DFT results

r²SCAN gives orthorhombic perovskite ScVO3 (-0.5% uniaxial strain along [010]) a cell volume per atom of 10.2 Å^3/atom. Experimentally, C23H25NO4 (P-1) at ambient pressure has a volume of 9.66 Å³/atom (173 K, diffraction). PET-MAD-S 1.6+D3(BJ) (machine-learned potential) gives triclinic C23H25NO4 (space group #2) (at 2 GPa) a cell volume per atom of 8.2 Å^3/atom. PET-OMat-S (machine-learned potential) predicts that monoclinic Cu4Rh2NiAl7 (space group #12) has a cell volume per atom of 13.2 Å^3/atom. PET-OMat-S+D3(BJ) (machine-learned potential) gives tetragonal Na2La2AsCl5 (space group #139) a cell volume per atom of 31.0 Å^3/atom. r²SCAN gives tetragonal Sr4Cd5La (space group #123) a cell volume per atom of 32.4 Å^3/atom. Measurements on SnO2 (P42/mnm) find a volume of 11.92 Å³/atom (diffraction). rigid-ion Morse (force field) predicts that orthorhombic SnO2 (space group #61) has a cell volume per atom of 12.4 Å^3/atom. rev-vdW-DF2 gives monoclinic HfSn4S8Se2 (space group #12) (-3% biaxial strain in the (001) plane) a cell volume per atom of 23.0 Å^3/atom. PET-MAD-S 1.6 (machine-learned potential) gives monoclinic TaRuCu3Pt (space group #8) (Cm order with 42% unlike pairs) a cell volume per atom of 13.4 Å^3/atom. rev-vdW-DF2 gives trigonal CaAt2 (space group #164) (+3% biaxial strain in the (0001) plane) a cell volume per atom of 44.6 Å^3/atom. GGA-PBEsol gives CoWSb2 (space group P63/mmc) a cell volume per atom of 18.0 Å^3/atom. PET-OMAD-S (machine-learned potential) predicts that rhombohedral V6C3P (space group #146) has a cell volume per atom of 10.9 Å^3/atom. HSE predicts that monoclinic InHfZr2N4 (space group #10) has a cell volume per atom of 12.0 Å^3/atom. PET-MAD-S 1.6 (machine-learned potential) predicts that tetragonal SnZn4SeTe4 (space group #139) has a cell volume per atom of 24.2 Å^3/atom. MACE-MPA-0 (machine-learned potential) predicts that RhNi3Pd2 (space group P4/mmm) has a cell volume per atom of 13.1 Å^3/atom. r2SCAN+D3(BJ) gives monoclinic InSH (space group #6) (+2% uniaxial strain along [001]) a cell volume per atom of 22.4 Å^3/atom. PET-OMat-S (machine-learned potential) predicts that trigonal SnZn2SeTe2 (space group #156) has a cell volume per atom of 31.8 Å^3/atom.